tetragonal CoMnAs (P4/nmm)
functional: GGA-PBEsol
lattice parameter a: 3.584 Å
c-axis lattice parameter: 5.899 Å
ρ: 8.277 g/cm³
mean nearest-neighbour distance: 2.364 Å
minimum first-shell coordination distance d_min of Co: 2.340 Å
largest Co–ligand distance in the first coordination shell: 2.671 Å

tetragonal MnCo2Fe3 (P4/mmm)
functional: GGA-PBE
lattice parameter a: 2.831 Å
c-axis lattice parameter: 8.535 Å
ρ: 8.261 g/cm³
mean nearest-neighbour distance: 2.452 Å
minimum first-shell coordination distance d_min of Mn: 2.449 Å
largest Mn–ligand distance in the first coordination shell: 2.449 Å

monoclinic FeV4Li3O12 (C2)
functional: PBE+U
lattice parameter a: 10.80 Å
cell parameter along the b axis: 8.532 Å
c-axis lattice parameter: 5.643 Å
angle between the a and c axes of the conventional cell: 112.0 °

tetragonal Ni2PdSi3 (P4mm)
functional: LDA
lattice parameter a: 3.176 Å
c-axis lattice parameter: 14.34 Å
ρ: 7.072 g/cm³
mean nearest-neighbour distance: 2.315 Å

CuGaS2 (P4/mmm), -0.8% uniaxial strain along [001]
functional: PBE+D3(BJ)
lattice parameter a: 3.552 Å
c-axis lattice parameter: 4.899 Å
ρ: 5.304 g/cm³
mean nearest-neighbour distance: 2.450 Å
minimum first-shell coordination distance d_min of Cu: 2.450 Å
largest Cu–ligand distance in the first coordination shell: 2.511 Å
observed: unstrained CuGaS2 (gallite, I-42d): density = 4.35 g/cm³ (calculated from X-ray cell)

monoclinic SiGe (P2/c), (001) biaxial strain, ε = +4.5%
functional: GGA-PBE
lattice parameter a: 2.897 Å
cell parameter along the b axis: 7.440 Å
c-axis lattice parameter: 3.723 Å
ρ: 4.521 g/cm³
mean nearest-neighbour distance: 2.550 Å
minimum first-shell coordination distance d_min of Si: 2.468 Å

orthorhombic CdSSe4 (Pmn21), [100] axis strained uniaxially by -0.8%
functional: r²SCAN+D3(BJ)
lattice parameter a: 7.573 Å
cell parameter along the b axis: 7.162 Å
c-axis lattice parameter: 7.019 Å
ρ: 4.016 g/cm³
mean nearest-neighbour distance: 2.348 Å
minimum first-shell coordination distance d_min of Se: 2.135 Å

ScGe2SbTe5 (P3m1), -0.75% biaxial strain in the (0001) plane
functional: rev-vdW-DF2
lattice parameter a: 4.183 Å
c-axis lattice parameter: 17.18 Å
ρ: 6.061 g/cm³
mean nearest-neighbour distance: 2.923 Å
minimum first-shell coordination distance d_min of Te: 2.879 Å
largest Te–ligand distance in the first coordination shell: 3.263 Å

cubic antimony (Pm-3m)
functional: GGA-PBEsol
lattice parameter a: 3.063 Å
ρ: 7.038 g/cm³
mean nearest-neighbour distance: 3.063 Å
observed: a = 3.16 Å (diffraction); Sb (grey, R-3m): density = 6.68 g/cm³ (293 K)

monoclinic Ni2Hf2GeSi3 (Pm), [100] axis strained uniaxially by +2%
functional: GGA-PBE
lattice parameter a: 5.639 Å
cell parameter along the b axis: 3.667 Å
c-axis lattice parameter: 6.377 Å
ρ: 7.950 g/cm³
mean nearest-neighbour distance: 2.435 Å
minimum first-shell coordination distance d_min of Si: 2.297 Å

rhombohedral Ga4InAs5 (R3m)
functional: GGA-PBE
lattice parameter a: 4.128 Å
c-axis lattice parameter: 50.65 Å
ρ: 5.121 g/cm³
mean nearest-neighbour distance: 2.503 Å
minimum first-shell coordination distance d_min of Ga: 2.480 Å
largest Ga–ligand distance in the first coordination shell: 2.516 Å

tetragonal Ni9Mn3Ge4 (P4/mmm)
functional: GGA-PBE
lattice parameter a: 5.293 Å
c-axis lattice parameter: 6.808 Å

tetragonal SnTiPb2O6 (P4mm), [001] axis strained uniaxially by -2.4%
functional: LDA
lattice parameter a: 5.611 Å
c-axis lattice parameter: 4.013 Å
ρ: 8.898 g/cm³
mean nearest-neighbour distance: 2.036 Å
minimum first-shell coordination distance d_min of Ti: 1.775 Å
largest Ti–ligand distance in the first coordination shell: 1.951 Å

hexagonal Ni7Eu2LuC2 (P63/mmc)
functional: PBE+U
lattice parameter a: 5.137 Å
c-axis lattice parameter: 14.31 Å

orthorhombic silica (Fddd)
functional: GGA-PBEsol
lattice parameter a: 4.738 Å
cell parameter along the b axis: 9.484 Å
c-axis lattice parameter: 14.80 Å
ρ: 2.400 g/cm³
mean nearest-neighbour distance: 1.616 Å
observed: SiO2 (α): density = 2.6 g/cm³

rhombohedral AlInO3 (R3m)
functional: GGA-PBE
lattice parameter a: 3.276 Å
c-axis lattice parameter: 18.15 Å
ρ: 5.603 g/cm³
mean nearest-neighbour distance: 1.957 Å

beta-tin nitride (P63/m)
functional: GGA-PBE
lattice parameter a: 8.939 Å
c-axis lattice parameter: 3.472 Å
ρ: 5.698 g/cm³
mean nearest-neighbour distance: 2.052 Å
observed: Sn3N4 (γ, spinel, Fd-3m): density = 7.42 g/cm³

trigonal Zn3Cd3SSe5 (P3m1)
functional: GGA-PBEsol
lattice parameter a: 4.092 Å
c-axis lattice parameter: 20.42 Å
ρ: 5.385 g/cm³
mean nearest-neighbour distance: 2.489 Å

monoclinic MnCaTe2 (C2/m)
functional: GGA-PBE
lattice parameter a: 7.509 Å
cell parameter along the b axis: 4.306 Å
c-axis lattice parameter: 7.493 Å
ρ: 5.096 g/cm³
mean nearest-neighbour distance: 2.996 Å
angle between the a and c axes of the conventional cell: 109.6 °

trigonal titanium dioxide (P3121), [0001] axis strained uniaxially by +1%
functional: GGA-PBE
lattice parameter a: 5.727 Å
c-axis lattice parameter: 6.383 Å
ρ: 2.195 g/cm³
mean nearest-neighbour distance: 1.821 Å
minimum first-shell coordination distance d_min of O: 1.821 Å
largest O–ligand distance in the first coordination shell: 1.821 Å
observed: unstrained TiO2 (rutile, P42/mnm): density = 4.3 g/cm³ (298 K)

tetragonal PbAgAs (P42/mmc)
functional: GGA-PBEsol
lattice parameter a: 4.884 Å
c-axis lattice parameter: 6.872 Å
ρ: 7.900 g/cm³
mean nearest-neighbour distance: 2.623 Å

trigonal ZrBaCs2S4 (P-3m1)
functional: GGA-PBE
lattice parameter a: 4.124 Å
c-axis lattice parameter: 17.06 Å
ρ: 4.114 g/cm³
mean nearest-neighbour distance: 2.999 Å
minimum first-shell coordination distance d_min of Zr: 2.705 Å
largest Zr–ligand distance in the first coordination shell: 2.705 Å

rhombohedral Ni2Al3 (R-3m)
functional: GGA-PBE
lattice parameter a: 2.774 Å
c-axis lattice parameter: 30.95 Å
ρ: 4.789 g/cm³
mean nearest-neighbour distance: 2.500 Å
minimum first-shell coordination distance d_min of Al: 2.432 Å
largest Al–ligand distance in the first coordination shell: 2.840 Å
observed: Ni2Al3 (P-3m1): density = 4.787 g/cm³ (X-ray)

hexagonal MnTlO3 (P63cm)
functional: PBE+U
lattice parameter a: 6.128 Å
c-axis lattice parameter: 12.04 Å

Y4Sc2InGaN8 (Cm), -1.2% biaxial strain in the (001) plane
functional: GGA-PBEsol
lattice parameter a: 21.51 Å
cell parameter along the b axis: 3.264 Å
c-axis lattice parameter: 5.784 Å
ρ: 6.109 g/cm³
mean nearest-neighbour distance: 2.258 Å
minimum first-shell coordination distance d_min of Ga: 2.174 Å

TaW2MoP4 (Pmm2), +2% uniaxial strain along [100]
functional: GGA-PBE
lattice parameter a: 3.325 Å
cell parameter along the b axis: 6.438 Å
c-axis lattice parameter: 5.631 Å
ρ: 10.59 g/cm³
mean nearest-neighbour distance: 2.474 Å
minimum first-shell coordination distance d_min of W: 2.479 Å

monoclinic VNb7 (P2/m), [010] axis strained uniaxially by +1.6%
functional: GGA-PBEsol
lattice parameter a: 2.799 Å
cell parameter along the b axis: 9.242 Å
c-axis lattice parameter: 5.342 Å
ρ: 8.570 g/cm³
mean nearest-neighbour distance: 2.756 Å
minimum first-shell coordination distance d_min of Nb: 2.743 Å

tetragonal MgKSb (P4/nmm)
functional: GGA-PBE
lattice parameter a: 4.842 Å
c-axis lattice parameter: 8.342 Å
ρ: 3.145 g/cm³
mean nearest-neighbour distance: 3.178 Å
minimum first-shell coordination distance d_min of K: 3.644 Å
largest K–ligand distance in the first coordination shell: 3.797 Å
observed: a = 4.812, c = 8.202 Å

cubic Ga2Ni21B6 (Fm-3m)
functional: GGA-PBE
lattice parameter a: 10.46 Å

monoclinic Sn2CuAg5 (Pm)
functional: GGA-PBE
lattice parameter a: 5.149 Å
cell parameter along the b axis: 4.809 Å
c-axis lattice parameter: 6.030 Å
ρ: 9.345 g/cm³
mean nearest-neighbour distance: 2.910 Å
angle between the a and c axes of the conventional cell: 90.27 °

Ge6SSe2Te3 (C2), +0.5% biaxial strain in the (001) plane
functional: GGA-PBE
lattice parameter a: 7.124 Å
cell parameter along the b axis: 13.01 Å
c-axis lattice parameter: 7.084 Å
ρ: 5.452 g/cm³
mean nearest-neighbour distance: 2.667 Å
minimum first-shell coordination distance d_min of Ge: 2.469 Å

orthorhombic Mo3TaS8 (Imm2), [010] axis strained uniaxially by +0.5%
functional: PBE+D3(BJ)
lattice parameter a: 3.190 Å
cell parameter along the b axis: 24.01 Å
c-axis lattice parameter: 5.529 Å
ρ: 5.687 g/cm³
mean nearest-neighbour distance: 2.410 Å
minimum first-shell coordination distance d_min of Mo: 2.407 Å